Computed values

Measurements on unstrained ZnS (8-layer polytype, P63mc) find a volume of 19.71 Å³/atom (diffraction). Calculations on 8H-ZnS in P63mc (-2.4% biaxial strain in the (10-10) plane) with DFT (r2SCAN) yield a volume per atom of 19.0 Å^3/atom.

Calculations on Mg1 Pb2 S1 Se2 in P-3m1 with LAK yield a volume per atom of 26.8 Å^3/atom.

Calculations on Ru1 Ta2 V2 W1 in P4mm with rMS-RPBEl yield a volume per atom of 15.2 Å^3/atom.

Calculations on ordered Ba0.5Sr0.5IrGe3 in Amm2 with DFT (r2SCAN) yield a volume per atom of 20.8 Å^3/atom.